Crystal, Space group, System, Method, GGA-RPBE atomic volume [A^3/atom], ΔE_f (RPBE) [eV/atom], measured
Zr2Ni2Sn, "P4/mbm, No. 127", compare: mixture, RPBE, 17.78, -0.557, volume = 17.05 Å³/atom (diffraction)